Calculated properties

With HSE12s, we obtain for Re substituting for Mn in MnGaGe (space group P4/nmm) (1 in 8) a density of states within about 0.4 eV of the Fermi energy of 0.298 states/eV per atom, a DOS spin polarization near E$_{F}$ of -11.33 %, a net spin magnetization integrated over the cell of 26.57 μB and a highest spin moment of any atom of 4.054 μB. With HISS, we obtain for the (11-20) surface of Sc4Ag2CuAl (space group R-3m) (7.1 Å film) a calculated bandgap energy of 0.00 eV. With WC, we obtain for a neutral oxygen interstitial defect (O$_{i}$) in HfZrAg (space group P4/nmm) (24-site supercell, all Δμ = 0 relative to the elemental phases) (remark: doubtful: it includes the strain energy of another functional's geometry) an E$_{form}$ of -5.97 eV. Calculations on CuSe$_{2}$Cl (space group P2$_{1}$/c) with rVV10 yield an electron effective mass of 0.78 m0. With optPBE-vdW, we obtain for a neutral cadmium-on-cobalt antisite (Cd$_{Co}$) in CdCoC$_{2}$O$_{6}$ (space group R$\bar{3}$) (40-site supercell, all Δμ = 0 relative to the elemental phases) (remark: doubtful: it includes the strain energy of another functional's geometry) an E$_{form}$ of -0.31 eV. Calculations on a neutral O vacancy (next to 2 Cr) in WCr2BiO8 (space group Cmmm) (24-atom cell, from the pure elements) with PBEsol yield an E$_{form}$ of 2.55 eV. With PET-OMat-S (machine-learned potential), we obtain for a neutral copper-on-silicon antisite (Cu$_{Si}$) (next to 6 Cu, 2 Hf and 1 Ti) in Hf$_{2}$TiCu$_{4}$Si$_{4}$ (space group C2/m) (33-site supercell, all Δμ = 0 relative to the elemental phases) an E$_{form}$ of 1.00 eV. With HSEsol, we obtain for a neutral tantalum-on-ruthenium antisite (Ta$_{Ru}$) in Ta$_{3}$NbW$_{2}$Ru$_{2}$ (space group Pmm2) (cell size N$_{atoms}$ = 32) a density of states within about 0.4 eV of the Fermi energy of 0.381 states/eV per atom. Calculations on an iodine atom occupying a sulfur lattice site (I$_{S}$) (site 3 of 3) in hexagonal Ga$_{2}$S$_{3}$ (space group P6$_{1}$) (1-in-18 replacement) with HSE06 yield a calculated largest gap near E$_{F}$ of 2.000 eV and a calculated occupied-unoccupied gap of 0.000 eV. In experiments on undoped Ga2S3 (monoclinic, Cc), the band gap is 3.05 eV (single crystal, 300 K, thermoreflectance). Calculations on the (100) BaAuIn$_{2}$Ge surface (space group I4mm) (film thickness 9.3 Å) with optB88-vdW yield a WF of 3.83 eV. With PBEsol, we obtain for a chlorine atom occupying a selenium lattice site (Cl$_{Se}$) in wurtzite MgSe (space group P6$_{3}$mc) (1-in-18 replacement) a substitutional energy of 1.17 eV. Calculations on the (010) YTaN$_{2}$ surface (space group Pnma) (film thickness 8.0 Å) with HSE06 yield a WF of 3.46 eV. With r²SCAN, we obtain for SrZn$_{3}$ (space group C2/m) a unit-cell parameter a of 9.819 angstrom, a cell length b of 5.647 angstrom and a length of lattice vector c of 9.353 angstrom. Calculations on the (001) CaZnO$_{2}$ surface (space group Pnma) (film thickness 10.7 Å) with HISS (remark: doubtful: it includes the strain energy of another functional's geometry) yield a surface energy of 1.29 J m⁻². Calculations on Ir3Co4 (space group R-3m) with PBEsol yield a mean atomic volume of 12.3 Å³ per atom. Calculations on GeC (space group P4$_{2}$/mnm) with LDA yield a mean atomic volume of 12.3 Å³ per atom. Calculations on the (100) YB surface (space group Cmcm) (film thickness 5.3 Å) with r²SCAN+D3(BJ) yield a density of states within about 0.2 eV of the Fermi energy of 0.638 states/eV per atom. Calculations on Rh substituting for Si in B20 NiSi (space group P213) (1 in 16) with PET-OMAD-S (machine-learned potential) yield a substitutional energy of -1.97 eV. Calculations on a niobium atom occupying a calcium lattice site (Nb$_{Ca}$) in cubic CaF$_{2}$ (Nb doping level: 12.5%) with LDA (remark: doubtful: a missing or small moment may come from starting with too little spin, or none) yield a net spin magnetization integrated over the cell of 1 μB and a highest spin moment of any atom of 0.542 μB. With LAK, we obtain for I substituting for Te in Cs2NaLiTe2 (space group P-4m2) (1 in 8) (remark: doubtful: it includes the strain energy of another functional's geometry) a substitutional energy of 0.94 eV. With r²SCAN, we obtain for SrAgAl$_{3}$Ga$_{3}$ (space group P4mm) a theoretical density of 4.960 g cm⁻³, a mean nearest-neighbour distance of 2.692 angstrom, a unit-cell parameter a of 4.500 angstrom, a length of lattice vector c of 8.030 angstrom, a mean nearest-neighbour (NN) distance of aluminum for a coordination number of 5 of 2.639 angstrom and a mean nearest-neighbour (NN) distance of gallium for a coordination number of 5 of 2.653 angstrom. Calculations on the (101) Ta$_{4}$NbIr$_{5}$ surface (space group P4/mmm) (film thickness 11.3 Å) with rev-vdW-DF2 yield a density of states within about 0.2 eV of the Fermi energy of 0.768 states/eV per atom. Calculations on a lutetium atom occupying a scandium lattice site (Lu$_{Sc}$) in ScCu$_{6}$Si$_{2}$ (space group P4/mmm) (1-in-4 replacement) with SOGGA yield a density of states within about 0.4 eV of the Fermi energy of 0.338 states/eV per atom. Calculations on a neutral ruthenium-on-tantalum antisite (Ru$_{Ta}$) in TaRuSi (space group Pnma) (24-site supercell, all Δμ = 0 relative to the elemental phases) with PBEsol yield an E$_{form}$ of 0.84 eV. With r²SCAN, we obtain for beta-Y$_{2}$NCl$_{3}$ a formation energy of -2.47 eV per atom. With r²SCAN, we obtain for RhNi$_{2}$Pt$_{2}$ (space group C2/m) a DOS spin polarization near E$_{F}$ of -37.83 % and a highest spin moment of any atom of 0.925 μB. Calculations on a neutral N interstitial in La5Ru2Zn (space group Fmmm) (32-atom cell, from the pure elements) with PBEsol (remark: doubtful: it relaxed to a cell whose proportions differ from the given one's by over 8%) yield an E$_{form}$ of -1.48 eV. Calculations on Ta$_{2}$Nb$_{3}$Te$_{4}$ (space group Cm) with HSE12s yield a mean atomic volume of 21.4 Å³ per atom. Calculations on RbAgPtF$_{6}$ (space group P312) with r²SCAN yield a unit-cell parameter a of 6.013 angstrom and a length of lattice vector c of 5.544 angstrom. Calculations on a neutral vacancy on the zirconium sublattice (V$_{Zr}$) (8-fold site) in Zr$_{5}$In$_{3}$ (space group P6$_{3}$/mcm) (zirconium-rich, 32 atoms/cell) with PBEsol yield an E$_{form}$ of 2.41 eV. Calculations on the (010) surface of Cs2Se (space group Fdd2) (9.6 Å film) with r²SCAN yield an ionisation energy of 2.67 eV. Calculations on Al2SeSTe (space group #9) with WC yield a polycrystalline shear modulus in the Voigt-Reuss-Hill approximation of 18.41 GPa, a Hill Young's modulus E$_{H}$ of 44.69 GPa, a maximum zone-centre vibrational frequency of the computational cell of 456.5 cm^-1, a median optical transition energy of 5.220 eV, a Poisson's ratio (Hill) of 0.214 and a longitudinal sound velocity v$_{l}$ (polycrystalline) of 3.702 km s⁻¹.